Simulation summary

We ran r2SCAN on monoclinic GeTeO$_5$ (C2/c) and found that its magnetization M is 0.00 μ_B/atom.
We ran r2SCAN+rVV10 on CaIn2As2Se2S2 (R-3m) and found that its G-modulus is 16 GPa and its Young modulus is 41 GPa.
We ran r2SCAN+rVV10 on the (110) surface of monoclinic TlSmW$_2$O$_8$ (C2/c) (remark: 4f levels left out) and found that its E$_{vac}$ − E$_{VBM}$ is 6.99 eV.
When tetragonal Ag$_2$MgF$_8$ (P4/mcc) is calculated with r2SCAN, the volume is 13.3 Å³ per atom.
We ran r2SCAN+rVV10 on tetragonal BaPt$_2$P (I4$_1$/amd) and found that its maximum zone-center phonon frequency without the nonanalytic correction is 502 cm-1, its lowest optical phonon frequency is 19 cm-1 and its Ba vibrational wavenumber (in phase with its own images) is 67 cm-1.
We ran r2SCAN on orthorhombic Gd$_3$GaO$_6$ (Cmc2$_1$) (remark: without scattering by spins) and found that its lattice thermal conductivity κ$_a$ at room temperature from r2SCAN BTE calculations is 4.83 W/(m·K), its κ$_L$ along b at room temperature (r2SCAN, phonon BTE) is 4.05 W/(m·K), its phonon thermal conductivity along the c axis at room temperature from r2SCAN Boltzmann transport calculations is 6.14 W/(m·K), its directionally averaged lattice thermal conductivity κ$_l$ at room temperature for a monoisotopic composition (Peierls–Boltzmann equation, r2SCAN) is 5.03 W/(m·K) and its lattice thermal conductivity along the most conductive direction at room temperature (BTE, r2SCAN) is 6.14 W/(m·K). In experiments on it, the thermal conductivity is 3.2 W/(m K) (polycrystal, 98% dense, 295 K, laser flash).
We ran Boltzmann equation in PET-MAD, on a structure that the potential relaxed and DFT didn't on tetragonal LuOAt (P4/nmm) (temperature: 300) and found that its mean phonon thermal conductivity κ$_{ph}$ at room temperature from the Peierls-Boltzmann equation with a learned interatomic potential is 4.72 W/(m·K), its largest principal value of the lattice thermal conductivity tensor at room temperature (machine learning interatomic potential, phonon BTE) is 6.77 W/(m·K), its min. principal κ$_L$ (300 K, BTE, MLIP) is 0.63 W/(m·K), its κ$_{ph}$ anisotropy ratio (max/min, 300 K, MLFF + BTE) is 10.66, its average isotopically pure lattice thermal conductivity at room temperature (BTE, machine-learning potential) is 4.73 W/(m·K) and its mean frequency-normalised phonon linewidth at room temperature from MLIP-based Boltzmann transport is 1.80 %.
When the (20-1) surface of monoclinic PtGaIrTeS$_2$ (P2$_1$) is calculated with r2SCAN, the γ$_{surf}$ is 0.71 J/m².